Calculated properties

r2SCAN+rVV10 run on Janus SnSSe [P3m1] finished: theoretical minimum direct energy gap = 1.602 eV
SevenNet-0 (machine-learned potential) run on hexagonal CoCu [P6̄m2] finished: min. optical phonon freq. at Γ (imag. as negative) = 105.9 1/cm
DFT (PBEsol) run on α-MoCl3 [C2/m] finished: magnetization M = 0.25 Bohr magnetons per atom
DFT (r2SCAN) run on monoclinic Hf₃ZrTi₂N₆ [C2/m], (100) surface plane, 4.7 Å slab finished: surface energy γ = 3.13 J m⁻²
SevenNet-0 (machine-learned potential) run on InGaN2 [R-3m], (10-10) surface, 3.7 Å film finished: surface energy γ = 1.28 J m⁻²
DFT (PBEsol) run on AuCu2Sn [Ama2], (100) surface, 8.7 Å film finished: average DOS within approximately ±0.2 eV of the Fermi level = 0.260 states/eV per atom
DFT (PBE) run on Sb2STe2 [C2/m], (010) surface, 6.2 Å film finished: conduction band minimum below the vacuum level = 4.49 eV
SevenNet-l3i5+D3(BJ) (machine-learned potential) run on rhombohedral ScAlO₃ (scandium aluminate) [R32] finished: Voigt–Reuss–Hill shear modulus = 100.0 GPa, polycrystalline Young's modulus (Hill) = 258.0 GPa, elastic modulus C11 = 366.4 GPa, elastic modulus C12 = 161.6 GPa, elastic modulus C13 = 125.0 GPa, elastic modulus C33 = 300.4 GPa; vs measured: ScAlO3 (perovskite, Pnma): shear modulus = 140 GPa (isotropic aggregate value)
DFT (LDA) run on wurtzite AlN [P63mc], (10-10) surface, 5.4 Å film finished: ionisation energy = 5.93 eV; vs measured: AlN (P63mc): ionisation energy = 9.5 eV (air-exposed epitaxial film, unchanged after sputter and anneal, synchrotron ARUPS)
PBEsol0 run on monoclinic Ga₂AlBP₄ [Pm] (remark: doubtful: it includes the strain energy of another functional's geometry) finished: enthalpy of mixing ΔH_mix from the Pmc21 end members GaBP₂ and GaAlP₂ = 71.33 meV atom⁻¹
DFT (PBE) run on monoclinic GeSi₂N₄ [P2₁/m] finished: theoretical E_gap = 3.71 eV
DFT (PBEsol) run on MgSiO₃ (magnesium metasilicate), (100) thin film, roughly 10 angstroms thick, using the ordered phase's crystallographic axes, outermost silicon atoms replaced by tin finished: conduction band minimum below the vacuum level = 4.11 eV
DFT (PBEsol) run on monoclinic ordered In₀.₅Sc₀.₅N [Cm], (010) surface plane, 5.3 Å slab finished: surface energy γ = 1.57 J m⁻²
DFT (LDA) run on 3C-SiC [F-43m] finished: largest normal-mode wavenumber at the simulation cell's Brillouin-zone center = 829.6 1/cm
HSE06@PBE run on rhombohedral ordered Al₀.₅In₀.₅N [R3m], (112̄0) surface plane, 4.9 Å slab finished: theoretical E_gap = 1.56 eV; vs measured: Al0.5In0.5N (alloy, wurtzite, P63mc): optical gap = 2.56 eV (film, sputtered on sapphire, degenerate n-type 10^20-10^21 cm-3, Burstein-Moss shifted)
DFT (PBEsol) run on orthorhombic AgCuS (silver copper sulfide) [Pnma] finished: V/N = 16.9 Å3/atom; vs measured: AgCuS (Pmc21): volume = 17.63 Å³/atom (120 K, diffraction)
vdW-DF2 run on hexagonal Pt₂Si (diplatinum silicide) [P6̄2m], (101̄0) surface plane, 16.9 Å slab finished: average DOS within approximately ±0.2 eV of the Fermi level = 0.233 states/eV per atom
PBE+D3(BJ) run on orthorhombic ordered Sn₀.₄Si₀.₁Ge₀.₅ [Imm2] finished: average DOS within approximately ±0.4 eV of the Fermi level = 0.104 states/eV per atom
DFT (PBE) run on magnesium metagermanate ilmenite, (112̄0) surface plane, 4.9 Å slab finished: ionisation energy = 6.82 eV
DFT (PBEsol) run on tetragonal Na₂Ti₂Sb₂O [I4/mmm] finished: average DOS within approximately ±0.4 eV of the Fermi level = 0.489 states/eV per atom
DFT (PBEsol) run on orthorhombic InAl₂As₂Sb [Imm2], (010) surface plane, 6.4 Å slab finished: electron work function = 4.85 eV
DFT (PBEsol) run on rhombohedral Ir₄Cd [R3̄m], (101̄1) surface plane, 9.5 Å slab finished: electron work function = 4.94 eV
DFT (PBE) run on tetragonal YNi₂B₂C (yttrium nickel borocarbide) [I4/mmm] finished: average DOS within approximately ±0.2 eV of the Fermi level = 0.474 states/eV per atom
DFT (PBEsol) run on orthorhombic Ni₅Au₇AgIn₃ [Amm2], aluminum incorporated on the indium sublattice (next to 10 Au and 2 Ni), on 1 of 6 sublattice sites finished: a = 9.018 Å, b lattice parameter = 5.602 Å, cell length c = 9.764 Å, avg. dopant–NN distance (12 neighbors) = 2.797 Å, volumetric strain based on volume per atom = -1.262 %
PET-OMAD-S (machine-learned potential) run on monoclinic ordered RuGe₀.₅Si₀.₅ [P2₁] finished: V/N = 13.5 Å3/atom
DFT (r2SCAN) run on hexagonal YGa₂ [P6/mmm], lithium incorporated on the gallium sublattice, on 1 of 16 sublattice sites (remark: doubtful: it includes the strain energy of another functional's geometry) finished: substitution energy E_sub = 1.70 eV
vdW-DF-cx run on L10 IrV [P4/mmm], (110) surface, 11.5 Å film finished: electron work function = 4.54 eV
rSCAN run on hexagonal BaCuP [P6₃/mmc] finished: average DOS within approximately ±0.4 eV of the Fermi level = 0.144 states/eV per atom
DFT (PBEsol) run on AgCu [R-3m] finished: V/N = 14.2 Å3/atom
DFT (PBE) run on orthorhombic TiNiSi [Pnma], (001) surface, 3.5 Å film finished: surface energy γ = 2.29 J m⁻²
PBEsol0 run on orthorhombic GaN (gallium nitride) [Cmc2₁], zinc incorporated on the gallium sublattice, doped at 1 in 16, biaxially strained by -1.2% in the (112̄0) plane (remark: doubtful) finished: cell spin magnetic moment = 0.250 μ_B, largest local magnetic moment (spin contribution) = 0.053 μ_B
SevenNet-0 (machine-learned potential) run on trigonal Pb₃HfZrTiO₉ [P3m1] finished: E_f = -2.46 eV per atom